| Compound | Space group | Case | Theory | Remark | Result | measured |
|---|---|---|---|---|---|---|
| cubic perovskite PbSnO3 | - | +2% uniaxial strain along [001] | rSCAN | - | calculated bandgap energy 2.1 eV | unstrained PbSnO3 (Fd-3m): band gap 2.8 eV (powder, UV-vis diffuse reflectance) |
| ordered W0.5Mo0.5N | No. 25 | +0.75% uniaxial strain along [100] | r²SCAN | - | calculated bandgap energy 0.0 eV | - |
| GeBi2Se2Te2 | No. 119 | - | GGA-PBE | - | heat of formation -0.1 eV/atom | - |
| ordered InAs0.5Sb0.5 | No. 156 | at 3 GPa | optB88-vdW | without LO-TO splitting | top zone-centre optical mode 211 cm^-1 | - |
| ordered In0.5Sc0.25Al0.25N | No. 8 | +2% uniaxial strain along [100], other dimensions held | GGA-PBE | - | E(ε) − E(0) 3.808 meV atom⁻¹; axial stress under uniaxial loading (tensile positive) 4.325 GPa | - |
| ordered In0.5Ga0.5AlSe3 | No. 146 | - | MACE-MPA-0+D3(BJ) (machine-learned potential) | without LO-TO splitting | top zone-centre optical mode 275 cm^-1 | - |
| MgIn2S2Se2 | C2 | - | PBE0@PBE | - | calculated bandgap energy 3.1 eV | - |
| Nb4CN3 | No. 38 | P-6m2 order | MACE-MPA-0 (machine-learned potential) | - | total energy with respect to the Cmm2-ordered phase -18.33 meV atom⁻¹ | - |
| SnSiGe2 | P31m | +3% biaxial strain in the (0001) plane | PET-OMat-S (machine-learned potential) | - | E(ε) − E(0) 17.94 meV atom⁻¹; average in-plane stress (tensile positive) 3.497 GPa | - |
| SrSe | Fm-3m | on the lattice of SrS | PBE+D3(BJ) | without LO-TO splitting | top zone-centre optical mode 170 cm^-1 | unstrained SrSe (Fm-3m): zone-centre TO phonon 141 cm⁻¹ |
| B3P2As | No. 119 | +1% uniaxial strain along [100] | DFT-LDA | - | hole effective mass (harmonic mean over directions) 0.270 m₀; E(ε) − E(0) 1.314 meV atom⁻¹; axial stress under uniaxial loading (tensile positive) 3.573 GPa | - |
| NaMo2O4 | No. 141 | - | GGA-PBEsol | - | V/N 12 Å³ per atom | - |
| CdF2 | No. 225 | on the lattice of HgF2 | HSE06+SOC | - | calculated min. direct gap 5.303 eV | unstrained CdF2 (Fm-3m): smallest direct gap 8.7 eV |
| Ta2VN3 | P-6 | - | vdW-DF-cx | doubtful | D(E) averaged from about 0.2 eV below to about 0.2 eV above E_F 0.187 states/eV per atom | - |
| Bi2FeAlO6 | No. 25 | - | r2SCAN+rVV10 | not the ground state | highest spin magnetic moment among all atomic sites 4.054 Bohr magnetons | - |
| Ge11Si | No. 8 | +1% biaxial strain in the (010) plane | GFN1-xTB (tight binding) | - | V/N 25 Å³ per atom | - |
| SnHgSe2 | No. 8 | +1% biaxial strain in the (001) plane, other dimensions held | PBE+D3(BJ) | - | E(ε) − E(0) 1.733 meV atom⁻¹; average in-plane stress (tensile positive) 1.054 GPa | - |
| ordered Ga0.5Al0.5As0.5Sb0.5 | No. 156 | - | HSE | - | calculated min. direct gap 0.845 eV | - |
| SnZnO2 | No. 99 | at 1 GPa | r2SCAN+D3(BJ) | - | a-axis lattice constant 3.862 Å; c-axis length 12.98 Å; density 5.560 g/cm3; average nearest-neighbor distance 2.091 Å; shortest Sn–neighbor distance in the first coordination shell 2.206 Å; distance from Sn to its farthest first-shell neighbor 2.241 Å | - |
| ordered CsCl0.5Br0.5 | No. 12 | +1.6% biaxial strain in the (001) plane | GGA-PBEsol | - | calculated min. direct gap 4.468 eV | - |
| wurtzite ZnSe | - | - | GW (G0W0 from PBE) | - | calculated min. direct gap 2.338 eV | band gap 2.8 eV (wurtzite) |
| InGaAlP3 | No. 156 | - | GGA-PBE | - | electron band mass 0.11 m₀ | - |
| HfCoIrSi2 | No. 67 | - | SCAN | - | net magnetic moment μ 0.1 μB/atom | - |
| NbW3S7Se | No. 6 | +1% biaxial strain in the (001) plane | DFT-LDA | doubtful: the average over energy may be far from the value at the Fermi level itself, and can even change the other way | D(E) averaged from about 0.4 eV below to about 0.4 eV above E_F 0.231 states/eV per atom | - |
| TaSiC2 | P63mc | - | DFT-LDA | - | a-axis lattice constant 3.180 Å; c-axis length 10.90 Å; density 8.104 g/cm3; average nearest-neighbor distance 1.943 Å | - |
| CoZn5O6 | No. 156 | +2% biaxial strain in the (0001) plane | GGA-PBEsol | - | highest spin magnetic moment among all atomic sites 2.537 Bohr magnetons; E(ε) − E(0) 5.967 meV atom⁻¹; average in-plane stress (tensile positive) 4.081 GPa | - |
| cubic Ba2BiTaO6 | - | - | HSE06@PBE | - | calculated min. direct gap 3.784 eV | Ba2BiTaO6 (R-3): band gap 3.2 eV (film, 40 nm, optical absorption) |
| TiGe | No. 166 | - | DFT-LDA | - | heat of formation -0.4 eV/atom | - |
| SrFe2P2 | No. 139 | at 2.5 GPa | GGA-PBEsol | - | D(E) averaged from about 0.2 eV below to about 0.2 eV above E_F 0.454 states/eV per atom | - |
| BaYMn2O5 | P4/mmm | -1.2% uniaxial strain along [001] | PET-OMat-S (machine-learned potential) | not the ground state | E(ε) − E(0) 0.778 meV atom⁻¹; axial stress under uniaxial loading (tensile positive) -1.618 GPa | - |
| rocksalt SnP | - | - | GGA-PBEsol | - | D(E) averaged from about 0.2 eV below to about 0.2 eV above E_F 0.311 states/eV per atom; mean Fermi speed 14.27 10⁵ m/s | - |
| Ti2PtNiSi4 | No. 6 | - | PET-OMat-S (machine-learned potential) | without LO-TO splitting | top zone-centre optical mode 401 cm^-1 | - |